formula, space group, system, method, remark, result, observed
FeB-type YPt(010) surface, -, 9.0 Å film, PW91, -, E_surf 1.46 J/m2, -
ScYO3, C2/m, "neutral Sc vacancy, 30-atom cell", GGA-PBEsol, -, calculated largest eigenvalue gap in the neighborhood of the Fermi level 2.750 eV; calculated energy gap between occupied and unoccupied states 0.291 eV, ScYO3 (amorphous): band gap 6.0 eV (film)
MgZn2Te3 (magnesium zinc telluride), Imm2, "(100) surface, 6.5 Å film", DFT-LDA, -, electron affinity χ 3.79 eV, -
CaPd2Si2 (calcium palladium silicide), I4/mmm, "(100) surface, 6.2 Å film", DFT-LDA, doubtful, D(E) averaged from about 0.2 eV below to about 0.2 eV above E_F 0.574 states/eV per atom, -
MoSeTe, Pmma, "Bi substituting for Mo (next to 2 Se and 4 Te), 1 in 8", optB88-vdW, "doubtful: the moment doesn't fit the electron count, so bands are partly filled on this k-mesh", net spin magnetisation per cell 0.523 μB; largest local magnetic moment (spin contribution) 0.066 μB, -
WC-type TaC, P-6m2, "(11-20) surface, 6.0 Å film", GGA-PBE, doubtful: it includes the strain energy of another functional's geometry, E_surf 2.61 J/m2, TaC (phase not stated): mean surface energy 1.29 J/m² (1373 K)
HfWO4 (hafnium tungsten oxide), P4/mmm, -, GGA-PBE, -, D(E) averaged from about 0.2 eV below to about 0.2 eV above E_F 0.706 states/eV per atom, -
CoAl6, C2/m, "(001) surface, 12.7 Å film", MEAM (force field), -, E_surf 0.95 J/m2, -
HfSnO4 (hafnium tin oxide), Cmmm, "(100) surface, 6.8 Å film", HSE06@PBE, -, electron affinity χ 5.48 eV, -
BaSrZrO4, Cmcm, -, HSE06@PBE, -, calculated E_g 5.10 eV, -
HfS3 (hafnium sulfide), P2_1/m, "2D sheet, 1 layer", HSE06@PBE, -, ionization energy 6.45 eV, -
BaCu2As2 (barium copper arsenide), I4/mmm, "Sb substituting for As, 1 in 10", r²SCAN, -, D(E) averaged from about 0.4 eV below to about 0.4 eV above E_F 0.434 states/eV per atom, -
Zn-Al compound Zn3Al5, P2/m, "Mg substituting for Zn (next to 9 Al and 3 Zn), 16.7% Mg", r²SCAN, -, D(E) averaged from about 0.4 eV below to about 0.4 eV above E_F 0.320 states/eV per atom, -
Bi2InSbTe6, -, 2D sheet, WC, doubtful, electron affinity χ 4.57 eV, -
2H-SnS2, P-3m1, "2D sheet, 1 layer", rev-vdW-DF2, -, electron affinity χ 5.44 eV, "SnS2 (P-3m1): electron affinity 4.16 eV (single crystal, 300 K, slight surface contamination, possible band bending, XPS and IPES)"
Ni-Al compound NiAl7, P-6m2, -, EAM (force field), doubtful: it relaxed to a cell whose proportions differ from the given one's by over 8%, arithmetic mean of the Voigt and Reuss shear moduli 29.89 GPa; VRH-averaged elastic modulus E 80.12 GPa; elastic stiffness c11 145.0 GPa; elastic stiffness c12 67.97 GPa; elastic stiffness c13 55.40 GPa; elastic stiffness c33 113.1 GPa, -
Si5C2Ge3, C2, -, GGA-PBE, -, unit-cell parameter a 11.39 Å; length of lattice vector b 5.158 Å; c-axis lattice parameter 8.057 Å, -
ZrN (zirconium nitride), P6_3/mmc, "Nb substituting for Zr, 1 in 18", r²SCAN, -, unit-cell parameter a 3.175 Å; c-axis lattice parameter 5.490 Å; ⟨d⟩ from the doped site to its 6 NNs 2.256 Å; relative variation of the volume per atom -0.727 %, -
TiSnS4 (titanium tin sulfide), C2/m, "2D sheet, 1 layer", PBE+D3(BJ), -, ionization energy 6.31 eV, -
ZrS2, -, "neutral Zr vacancy in a sheet, under -0.75% of biaxial strain in its plane, 36-atom cell", DFT-LDA, "doubtful: the moment doesn't fit the electron count, so bands are partly filled on this k-mesh", net spin magnetisation per cell 3 μB; largest local magnetic moment (spin contribution) 0.460 μB, -
Ga4PAs2Sb, P3m1, -, GGA-PBE, -, D(E) averaged from about 0.4 eV below to about 0.4 eV above E_F 0.054 states/eV per atom, -
CaS (calcium sulfide), I4/mmm, "neutral vacancy on the Ca sublattice, under -1.5% of biaxial strain in the (001) plane, 32-atom cell", GGA-PBE, "doubtful: the moment doesn't fit the electron count, so bands are partly filled on this k-mesh", calculated largest eigenvalue gap in the neighborhood of the Fermi level 2.440 eV; calculated energy gap between occupied and unoccupied states 0.000 eV, undoped CaS (Fm-3m): band gap 4.5 eV
La-Cu compound LaCu2, P6/mmm, "(11-20) surface, 6.4 Å film", SevenNet-0 (machine-learned potential), -, E_surf 0.95 J/m2, -
Th-Sc compound ThSc, P4/mmm, -, r²SCAN, -, ρ 8.059 g/cc; average nearest-neighbor distance 3.399 Å; average distance d_avg from Th to the 12 nearest atoms 3.433 Å; average distance d_avg from Sc to the 12 nearest atoms 3.433 Å, -
Sn2GeSeTe2, P3m1, -, r²SCAN, -, electron effective mass m* 0.27 m₀, -
epsilon-In2S3(0001) surface, -, 8.9 Å film, GGA-PBE, -, ionization energy 6.85 eV, -
Si3N4, -, "(0001) slab, about 7 Å thick, with Sb for the outermost N", DFT-LDA, -, calculated E_g 1.49 eV, -
MnS (manganese sulfide), R-3m, -, r²SCAN, -, largest local magnetic moment (spin contribution) 4.268 μB, "MnS (α, Fm-3m): ordered moment 5 μB (for Mn, 4.2 K)"
Cs2TiBrICl4, I4mm, -, DFT-LDA, doubtful, electron effective mass m* 1.76 m₀, -
Mg2ZnO3 (magnesium zinc oxide), P-3m1, "(10-10) surface, 5.2 Å film", HSE06@PBE, -, ionization energy 6.93 eV, -
Fe2As (iron arsenide), P4/nmm, "(001) surface, 11.5 Å film", DFT-LDA, -, total magnetic moment per atom 1.05 Bohr magnetons per atom, -
MgZn3S3Se(010) surface, Cm, 5.8 Å film, GGA-PBEsol, -, E_surf 0.48 J/m2, -